Simulation summary

| compound | symmetry | case | experiment | method | remark | result |
|---|---|---|---|---|---|---|
| Y2CoRh2Ge | C2/m, no. 12 | - | - | DFT (r2SCAN) | - | near-Fermi-level density of states (DOS, window half-width ≈ 0.4 eV) 0.692 states/eV per atom; max. Γ phonon freq. (computed cell) 282.2 cm⁻¹; energy relative to the composition-weighted average of Y2Rh3Ge and Y2Co3Ge in their R-3m forms -2.282 meV per atom |
| GeSi3C4 | P-4m2 | -1.5% uniaxial strain along [001] | - | DFT (r2SCAN) | without LO-TO splitting | highest-frequency Γ mode without LO–TO splitting 912 cm⁻¹ |
| BaMg2Cu2 | I4/mmm, no. 139 | +1.5% uniaxial deformation along [001], cell otherwise fixed | - | hybrid DFT (HSE06) | - | lowest zone-center optical phonon frequency (negative if imaginary) 86.79 cm⁻¹ |
| PdPtSb | F-43m | - | - | PET-MAD-S 1.6 (machine-learned potential) | - | heat of formation -0.31 eV per atom |
| ordered Cd0.75Hg0.25Te | P-43m, no. 215 | - | - | PET-MAD-S 1.6 (machine-learned potential) | - | lowest zone-center optical phonon frequency (negative if imaginary) 15.00 cm⁻¹; lattice thermal conductivity at 300 K, averaged over x, y and z 1.738 W/mK; lattice thermal conductivity (κxx + κyy + κzz)/3 at 300 K with one isotope per element 1.746 W/mK |
| RbAuI2 | P63/mmc, no. 194 | - | - | PET-OMAD-S (machine-learned potential) | - | lowest zone-center optical phonon frequency (negative if imaginary) 16.38 cm⁻¹ |
| dicesium pentafluoroaluminate | P4/mmm, no. 123 | - | Cs2AlF5 (Pmn21): volume 19.29 Å³/atom (295 K, diffraction) | PET-MAD-S 1.6+D3(BJ) (machine-learned potential) | - | cell volume per atom 20.4 A^3/atom |
| AuPd5As | P4/mmm, no. 123 | - | - | DFT-LDA | - | near-Fermi-level density of states (DOS, window half-width ≈ 0.2 eV) 0.462 states/eV per atom |